Calculated properties

Measurements on LiO2Cl (P42/ncm) find a volume of 14.35 Å³/atom (293 K, diffraction). With PBEsol+D3, we obtain for LiO2Cl (space group P42/ncm) (remark: doubtful: it relaxed to a cell whose proportions differ from the given one's by over 8%) a volume of 13.2 Å³/atom.
With BLYP, we obtain for Pd$_{2}$AlSn (space group P2$_{1}$/c, no. 14) (-0.8% [001] uniaxial strain) a density of states within about 0.4 eV of the Fermi level of 0.291 states/eV per atom.
Calculations on Sc$_{4}$Ni$_{3}$In (space group R-3m, no. 166) with GGA-PBEsol yield a formation energy of -0.45 eV/atom.
With LDA (VWN), we obtain for ordered Hf$_{2}$CTe$_{0.5}$Se$_{0.5}$ (space group P-6m2, no. 187) a density of states within about 0.2 eV of the Fermi level of 0.199 states/eV per atom.
Calculations on MnCoB$_{2}$ (space group Pmc2$_{1}$, no. 26) with GGA-PBEsol yield a volume of 7.8 Å³/atom.
With rev-vdW-DF2, we obtain for cobalt(III) chloride (space group P-31m, no. 162) a volume of 20.1 Å³/atom.
With HSE06 hybrid DFT, we obtain for VTe$_{5}$ (space group Cmcm, no. 63) a calculated band gap of 0.00 eV.
Calculations on MgHg2S3 (space group Cm) with PET-OMat-S (machine-learned potential) yield a shear modulus (Hill average) of 17.65 GPa, a Young's modulus (Hill average) of 47.50 GPa, a highest zone-centre vibration of the computed cell of 323.3 cm⁻¹, an energy relative to the Imm2 order of 1.431 meV/atom, a Poisson's ratio (Hill average) of 0.346 and a longitudinal speed of sound in a polycrystal of 3.643 km/s.
With AM05+SOC, we obtain for CoNiAl (space group I4mm, no. 107) a net magnetic moment of 0.24 μB/atom.
Calculations on pavonite (AgBi$_{3}$S$_{5}$) (biaxial ε$_{∥}$ = +3%, (100) plane) with GGA-PBEsol yield an energy relative to the unstrained cell of 8.169 meV/atom and a mean in-plane stress, positive in tension of 1.775 GPa.
Calculations on ordered Hf$_{0.5}$Zr$_{0.5}$O$_{2}$ (space group P-4m2, no. 115) with r2SCAN meta-GGA (remark: doubtful) yield a hole mass (harmonic mean over directions) of 1.599 m_e.
With PBEsol0, we obtain for GeCl3 (space group R-3) (at 3 GPa) a calculated band gap of 5.62 eV.
With GGA-PBEsol, we obtain for ZnAuSb (space group P6$_{3}$mc, no. 186) (biaxial ε$_{∥}$ = -3%, (0001) plane) (remark: doubtful) an energy relative to the unstrained cell of 8.579 meV/atom.
Calculations on In4GaN5 (space group I-4) (-1.2% biaxial strain in the (001) plane) with PET-OMat-S+D3(BJ) (machine-learned potential) yield an energy relative to the unstrained cell of 2.109 meV/atom and a mean in-plane stress, positive in tension of -1.964 GPa.
With rev-vdW-DF2, we obtain for YCu2Bi2Te2O4 (space group I4/mmm) a formation energy of -1.47 eV/atom.
Calculations on Hf$_{3}$VCo$_{4}$ (space group P4/mmm, no. 123) (biaxial ε$_{∥}$ = -1%, (001) plane) with HISS yield a density of states within about 0.2 eV of the Fermi level of 0.232 states/eV per atom, a spin polarisation near the Fermi level of 67.74 % and a largest spin moment on one atom of 1.691 μB.
Calculations on Sc$_{4}$IrAg$_{2}$Zn (space group R-3m, no. 166) (under 8 GPa) with GGA-PBEsol yield a volume of 17.0 Å³/atom.
Calculations on SrCuTeF (space group P4/nmm, no. 129) with GGA-PBEsol yield a mean electron effective mass of 0.33 m_e.
Calculations on Hf$_{3}$NbS$_{8}$ (space group R-3m, no. 166) with rev-vdW-DF2 yield a formation energy of -1.55 eV/atom.
With HISS, we obtain for TiTa$_{5}$Ge$_{3}$ (space group R3, no. 146) (biaxial ε$_{∥}$ = +1.6%, (0001) plane) a density of states within about 0.2 eV of the Fermi level of 0.338 states/eV per atom, an energy relative to the unstrained cell of 4.498 meV/atom and a mean in-plane stress, positive in tension of 2.644 GPa.
Calculations on BaCa$_{2}$CuSi$_{2}$O$_{8}$ (space group P-3m1, no. 164) with BLYP (remark: doubtful: the run may have ended in a false, metastable or unconverged electronic or spin state) yield a density of states within about 0.4 eV of the Fermi level of 0.325 states/eV per atom and a largest spin moment on one atom of 0.000 μB.
Calculations on VAu$_{2}$ (space group Cmcm, no. 63) (biaxial ε$_{∥}$ = +1.2%, (010) plane) with PBEsol+DMFT yield a calculated band gap of 0.00 eV.
With PET-OMat-S (machine-learned potential), we obtain for Ti5In4Ga (space group P4/mmm) a lowest optical phonon at the zone centre (negative if imaginary) of 50.31 cm⁻¹.
Calculations on Hf$_{3}$Si$_{2}$ (space group P4/mbm, no. 127) with GGA-PBEsol yield a formation energy of -0.86 eV/atom.